Formula	Space group	Case	Theory	Remark	Result	lab value
potassium metavanadate	Cm	-	DFT-HSE06	-	computed bandgap 2.45 eV	KVO3 (Pbcm): band gap 3.1 eV (powder, 295 K, diffuse reflectance)
Cu2PdMoTe4	P-42m	(100) face	DFT-r2SCAN	may be polar	surface formation energy 0.49 J m-2	-
Rb2Pb2Ti2O7	P-3m1	-	DFT-r2SCAN	-	computed bandgap 3.69 eV	-
CaHgO2	R-3m	-	DFT-r2SCAN	-	cell volume per atom 17.2 Å³/atom	-
CuZnSiP5	I-4	-	DFT-r2SCAN	-	formation enthalpy -0.23 eV/atom	-
CrW2N3	Cmcm	(116) face	DFT-r2SCAN	-	surface formation energy 2.17 J m-2	-
lithium aluminum oxide	Pna21	-	G₀W₀@r2SCAN	-	computed lowest direct G₀W₀ quasiparticle gap including SOC 8.80 eV; computed direct QP gap minus fundamental QP gap (G_0W_0, SOC included) 0.22 eV	-
Ca3MgSb2N6	C2/m	-	r2SCAN+rVV10	-	B_0 153 GPa	-
Cd23PtSe24	Cm	-	DFT-HSE06	-	cell volume per atom 24.2 Å³/atom	-
KLaNi4Si4	P4/mmm	-	DFT-r2SCAN	-	shear modulus G 33 GPa; elastic modulus 77 GPa	-
Fe2Pd2PtAl	P2/m	(001) surface	DFT-r2SCAN	-	surface formation energy 1.58 J m-2	-
pyrochlore lead pyrotantalate	-	-	r2SCAN+rVV10	-	net spin moment 0.00 μB per atom	-
CsAg2VSeS3	C2	-	r2SCAN+rVV10	-	cell volume per atom 27.2 Å³/atom	-
Na3Ba24Ca46P47	P31m	-	DFT-r2SCAN	-	formation enthalpy -1.30 eV/atom	-
Ag3Al5S9	Cc	substitutional P impurity at the S site	the study of a defect (r2SCAN+rVV10, against HSE06's band edges)	-	E_f(defect) at E_F = (E_V + E_C)/2 for the most favorable chemical potentials 0.07 eV	-
Hf2TiNbC4	P2/m	-	DFT-r2SCAN	-	cell volume per atom 11.6 Å³/atom	-